DFT results

At the r2SCAN level, Cr7Se8 (space group C2/m) shows a shear modulus of 31.7 GPa, a Young's modulus of 83.6 GPa, a Poisson ratio of 0.32, a density of 5.61 g/cm³, a hydrostatic bulk modulus of 77.7 GPa and a universal anisotropy index of 0.10. Measurements on it find a density of 5.91 g/cm³ (monoclinic, X-ray density, X-ray diffraction).
According to r2SCAN, the yttrium nickel phosphide YNi2P2 (space group P4/nmm, No. 129) has a shear modulus of 71.0 GPa, a Young's modulus of 185 GPa, a Poisson ratio of 0.30, a density of 6.28 g/cm³, a hydrostatic bulk modulus of 154 GPa and a universal anisotropy index of 0.21.
At the r2SCAN level, praseodymium ruthenate pyrochlore shows a shear modulus of 82.8 GPa, a Young's modulus of 218 GPa, a Poisson ratio of 0.32, a density of 6.96 g/cm³, a hydrostatic bulk modulus of 197 GPa and a universal anisotropy index of 0.03.
According to r2SCAN, the hafnium niobium boride HfNb8B12 (space group Immm, No. 71) has a shear modulus of 219 GPa, a Young's modulus of 521 GPa, a Poisson ratio of 0.19, a density of 7.88 g/cm³, a hydrostatic bulk modulus of 278 GPa and a universal anisotropy index of 0.11.
At the r2SCAN level, Ba3Pt2Zn4 (space group C2/m) shows a shear modulus of 12.0 GPa, a Young's modulus of 32.9 GPa, a Poisson ratio of 0.37, a density of 7.33 g/cm³, a hydrostatic bulk modulus of 41.0 GPa and a universal anisotropy index of 0.48.
At the r2SCAN level, ScHfAu4 (space group C2/m) shows a shear modulus of 63.7 GPa, a Young's modulus of 168 GPa, a Poisson ratio of 0.32, a density of 15.3 g/cm³, a hydrostatic bulk modulus of 151 GPa and a universal anisotropy index of 1.2.
According to r2SCAN, the strontium zinc rhodium oxide Sr2ZnRhO6 (space group I4/m, No. 87) has a shear modulus of 42.2 GPa, a Young's modulus of 116 GPa, a Poisson ratio of 0.37, a density of 5.97 g/cm³, a hydrostatic bulk modulus of 147 GPa and a universal anisotropy index of 0.69.
According to r2SCAN+rVV10, the yttrium scandium antimonide Y3ScSb2 (space group Immm, No. 71) has a shear modulus of 39.9 GPa, a Young's modulus of 99.7 GPa, a Poisson ratio of 0.25, a density of 5.73 g/cm³, a hydrostatic bulk modulus of 66.0 GPa and a universal anisotropy index of 0.42.
According to r2SCAN, monoclinic LiO2Y (space group P21/c, No. 14) has a shear modulus of 50.4 GPa, a Young's modulus of 132 GPa, a Poisson ratio of 0.30, a density of 4.10 g/cm³, a hydrostatic bulk modulus of 105 GPa and a universal anisotropy index of 0.56. Experimentally, LiO2Y (phase not stated) has a density of 4.12 g/cm³.
At the r2SCAN level, the La-Pt-Au compound LaPt2Au3 (space group Imm2, No. 44) shows a shear modulus of 48.7 GPa, a Young's modulus of 132 GPa, a Poisson ratio of 0.35, a density of 16 g/cm³, a hydrostatic bulk modulus of 148 GPa and a universal anisotropy index of 0.43.
At the r2SCAN level, LuFe6Ga6 (space group Immm) shows a shear modulus of 72.6 GPa, a Young's modulus of 184 GPa, a Poisson ratio of 0.27, a density of 8.46 g/cm³, a hydrostatic bulk modulus of 131 GPa and a universal anisotropy index of 0.41.
At the r2SCAN level, B22H2Li2O43Sr8 (space group P-1, No. 2) shows a shear modulus of 48.5 GPa, a Young's modulus of 121 GPa, a Poisson ratio of 0.25, a density of 3.42 g/cm³, a hydrostatic bulk modulus of 78.5 GPa and a universal anisotropy index of 0.93.
According to r2SCAN, CaHfO3 (space group Imma) has a shear modulus of 99.0 GPa, a Young's modulus of 250 GPa, a Poisson ratio of 0.26, a density of 6.88 g/cm³, a hydrostatic bulk modulus of 173 GPa and a universal anisotropy index of 0.10.
At the r2SCAN+rVV10 level, AsSbSr3 (space group P21/c, No. 14) shows a shear modulus of 18.9 GPa, a Young's modulus of 47.9 GPa, a Poisson ratio of 0.26, a density of 4.35 g/cm³, a hydrostatic bulk modulus of 33.0 GPa and a universal anisotropy index of 0.49.
At the r2SCAN+U level, the calcium silver cobalt fluoride Ca2AgCoF8 (space group Cmmm, No. 65) shows a shear modulus of 23.8 GPa, a Young's modulus of 64.2 GPa, a Poisson ratio of 0.35, a density of 3.81 g/cm³, a hydrostatic bulk modulus of 69.1 GPa and a universal anisotropy index of 3.5.
At the r2SCAN level, Tb5O4(SeO3)2Cl3 (space group C2/m) shows a shear modulus of 29.9 GPa, a Young's modulus of 77.8 GPa, a Poisson ratio of 0.30, a density of 6.21 g/cm³, a hydrostatic bulk modulus of 54.9 GPa and a universal anisotropy index of 2.9.
According to r2SCAN, the Y-Pt-Ga compound Y3Pt2Ga9 (space group Immm, No. 71) has a shear modulus of 59.7 GPa, a Young's modulus of 149 GPa, a Poisson ratio of 0.25, a density of 8.33 g/cm³, a hydrostatic bulk modulus of 97.6 GPa and a universal anisotropy index of 0.40.
At the r2SCAN+rVV10 level, La4CuTe3 (space group Cmmm) shows a shear modulus of 25.5 GPa, a Young's modulus of 66.7 GPa, a Poisson ratio of 0.31, a density of 6.41 g/cm³, a hydrostatic bulk modulus of 57.2 GPa and a universal anisotropy index of 2.0.
At the r2SCAN level, Ag3SbS3 (space group P21/c) shows a shear modulus of 10.3 GPa, a Young's modulus of 27.6 GPa, a Poisson ratio of 0.34, a density of 5.78 g/cm³, a hydrostatic bulk modulus of 29.2 GPa and a universal anisotropy index of 0.57. In the lab, it shows a density of 5.94 g/cm³ (pyrostilpnite, measured specific gravity).
According to r2SCAN, CGa2OSc6 (space group Fm-3m, No. 225) has a shear modulus of 86.5 GPa, a Young's modulus of 205 GPa, a Poisson ratio of 0.19, a density of 4.26 g/cm³, a hydrostatic bulk modulus of 109 GPa and a universal anisotropy index of 0.03.
At the r2SCAN+rVV10 level, niobia (space group P21/m, No. 11) shows a shear modulus of 44.9 GPa, a Young's modulus of 107 GPa, a Poisson ratio of 0.19, a density of 5.11 g/cm³, a hydrostatic bulk modulus of 36.2 GPa and a universal anisotropy index of 4.1. When Nb2O5 (P2/m) is measured, the shear modulus is 58.5 GPa (polycrystal, 295 K, sonic resonance) and the Poisson's ratio is 0.32 (polycrystal, 295 K, sonic resonance). When Nb2O5 (phase not stated) is measured, the Young's modulus is 180 GPa (298 K) and the density is 4.7 g/cm³.
According to r2SCAN+U, the zinc manganese oxide Zn3Mn9O16 (space group P-4m2, No. 115) has a shear modulus of 59.6 GPa, a Young's modulus of 158 GPa, a Poisson ratio of 0.33, a density of 5.13 g/cm³, a hydrostatic bulk modulus of 150 GPa and a universal anisotropy index of 0.74.
At the r2SCAN+rVV10 level, C14H12CuN8S2 (space group C2/c, No. 15) shows a shear modulus of 6.2 GPa, a Young's modulus of 16.4 GPa, a Poisson ratio of 0.33, a density of 1.77 g/cm³, a hydrostatic bulk modulus of 15.4 GPa and a universal anisotropy index of 1.1.
At the r2SCAN level, the Hf-Zn-In compound HfZn2In (space group P4/mmm, No. 123) shows a shear modulus of 64.8 GPa, a Young's modulus of 162 GPa, a Poisson ratio of 0.25, a density of 9.93 g/cm³, a hydrostatic bulk modulus of 106 GPa and a universal anisotropy index of 0.13.